MoTi₃Hf₂Si₄ (space group Pm, #6)
functional: vdW-DF-C09
remark: doubtful: it includes the strain energy of another functional's geometry
energy of mixing from Hf5MoSi4 and Ti5MoSi4 in the P4/m structure: 30.70 meV/atom

Heusler AlCu₂Ti, Al-site Sb (Sb(Al)), 1 in 8
functional: SevenNet-0 (machine-learned potential)
substitution energy: 0.93 eV

BaKSb (1 1 0) (space group F4̄3m, #216), 14.4 Å film
functional: PBEsol
ionization potential: 3.05 eV

AlYN₂ (space group P4̄m2, #115), neutral missing Y atom (v(Y)), 32-atom cell
functional: mBJ
net spin moment of the cell: 3 μB
largest spin moment on one atom: 0.515 μB

SrGe₂ (112̄0) (space group R3̄m, #166), 8.2 Å film
functional: LDA
electron affinity: 3.44 eV

wolframite-type ScNbO4 (space group P2/c), Al substituting for Sc, 1 in 4
functional: r²SCAN
theoretical widest gap near the Fermi level: 3.930 eV
theoretical gap between filled and empty levels: 3.930 eV
measured: undoped ScNbO4 (monoclinic wolframite-type, P2/c): band gap 4.8 eV (powder, UV-vis diffuse reflectance)

MgZn7Se2Te6 (space group P1), neutral Te interstitial, 32-atom cell
functional: PBEsol
theoretical widest gap near the Fermi level: 1.185 eV
theoretical gap between filled and empty levels: 1.185 eV

AgTi₂ (1 0 0) (space group I4/mmm, #139), 4.4 Å film
functional: PBEsol
surface energy: 2.03 J/m²

BiRhBaO₆ (space group P312, #149), neutral Rh self-interstitial (Rhᵢ), 27-atom cell
functional: PBEsol+DMFT
largest lasting moment of a d shell in the paramagnet: 0.644 μB
largest instantaneous moment of a d shell: 1.396 μB

AlSBr (space group C2/m, #12)
functional: SCAN+rVV10
theoretical widest gap near the Fermi level: 3.686 eV
theoretical gap between filled and empty levels: 3.686 eV

Mo₆Nb₂Ti (0 1 0) (space group P1̄, #2), 13.3 Å film
functional: r2SCAN+SOC
remark: doubtful: it includes the strain energy of another functional's geometry
surface energy: 2.76 J/m²

AgIn5Sb (space group I4mm), (100) surface, 4.9 Å film
functional: PBEsol
remark: doubtful: the cell's symmetry or starting geometry may have kept it from a lower structure
surface energy: 0.52 J/m²

LuSi₂NbO₈ (space group I4̄, #82), Si-site Ge (Ge(Si)) (site 2 of 2), 1 in 8
functional: DSH
theoretical widest gap near the Fermi level: 5.306 eV
theoretical gap between filled and empty levels: 5.306 eV

Bi₃SeS₃ (0 1 0) (space group P2₁/m, #11), 5.7 Å film
functional: r²SCAN
work function: 4.52 eV

Ni₃PtGe₂ (space group P4mm, #99), Ge-site Pb (Pb(Ge)) (next to 5 Ni and 4 Pt), 1 in 8
functional: HSE06
density of states within about 0.4 eV of the Fermi level: 0.209 states/eV per atom

K3NaCu2P2 (space group Pm), Rb substituting for K (site 2 of 3), 1 in 12
functional: HSEsol
theoretical widest gap near the Fermi level: 1.624 eV
theoretical gap between filled and empty levels: 1.624 eV